DFT results

HSE06@PBE predicts that cubic perovskite YAlO$_{3}$ has a calculated energy band gap of 4.67 eV.

PBE predicts that the Li$_{2}$AgAlN$_{2}$(100) surface (Pmn2$_{1}$, orthorhombic) (slab thickness = 9.7 Å) (remark: doubtful: the cells may differ in a second way, such as a distortion that only some of them made, so their differences needn't come from the stated change) has a valence band maximum below the vacuum level of 2.83 eV.

AM05 predicts that Y$_{4}$Al$_{2}$SnPbSi$_{4}$ (P$\bar{1}$, triclinic) has a cell volume per atom of 20.9 Å³/atom.

PET-OMAD-S (machine-learned potential) gives the point defect V$_{Mo}$[0] (site 2 of 2) in MoN (P6$_{3}$/mmc, hexagonal) (Mo-rich limit, 32-atom supercell) a ΔE$_{f}$ of 0.26 eV.

PBEsol predicts that the CsKH$_{2}$F$_{4}$(100) surface (I422, tetragonal) (slab thickness = 8.9 Å) (remark: doubtful: the cells may differ in a second way, such as a distortion that only some of them made, so their differences needn't come from the stated change) has a calculated energy band gap of 6.38 eV.

WC gives lonsdaleite (C) (P63/mmc) a calculated energy band gap of 3.18 eV. In experiments on C (phase not stated), the band gap is 5.5 eV (indirect).

PBE gives the BaCaF$_{4}$(11$\bar{2}$0) surface (R$\bar{3}$m, rhombohedral) (slab thickness = 8.4 Å) an electron affinity (EA) of 0.94 eV.

PBEsol gives CuGaSeTe (Cc, monoclinic) a minimum atomic pair distance r$_{min}$ of 2.393 Å.

r2SCAN+rVV10 gives the (010) surface of Mg2HgZnO4 (Amm2) (4.0 Å film) (remark: doubtful: the cells may differ in a second way, such as a distortion that only some of them made, so their differences needn't come from the stated change) a surface energy γ of 3.21 J m-2.

PBEsol predicts that a neutral Rh-on-Cu antisite (next to 8 Al, 5 Cu and 1 Rh) in RhCu5Al6 (Pmmm) (24-atom cell, from the pure elements) has a ΔE$_{f}$ of -1.94 eV.

PET-OMat-S (machine-learned potential) predicts that LaAuSb$_{2}$ (P4/nmm, tetragonal) has a cell volume per atom of 26.5 Å³/atom. In experiments on LaAuSb2 (P4/nmm), the volume is 25.66 Å³/atom (diffraction).

PBE predicts that a neutral Fe vacancy in Co4Al3Fe (Im-3m) (32-atom cell) has a M$_{tot}$ per cell of 12.65 μ_B and a largest single-site spin moment (m$_{max}$) of 2.654 μ_B.

r2SCAN+D3(BJ)-ATM gives L10 PdPt a cell volume per atom of 15.0 Å³/atom.

AM05 gives Be$_{3}$La$_{2}$As$_{2}$P$_{2}$ (Amm2, orthorhombic) (remark: doubtful: it includes the strain energy of another functional's geometry) an alloy formation enthalpy from the P$\bar{6}$m2 parent compounds Be$_{3}$La$_{2}$P$_{4}$ and Be$_{3}$La$_{2}$As$_{4}$ of -1.012 meV atom⁻¹.

PBE predicts that the anatase-type ZrO$_{2}$(001) surface (I4$_{1}$/amd, tetragonal) (slab thickness = 13.5 Å) has a mean nearest-neighbour (NN) spacing of 2.084 Å, a film thickness t from the outermost nuclear positions of 11.80 Å and a minimum atomic pair distance r$_{min}$ of 2.078 Å.

LDA predicts that an ultrathin sheet of InMnPCl (R3m, rhombohedral) (number of layers: 1) has a magnetization M of 0.74 μB per atom.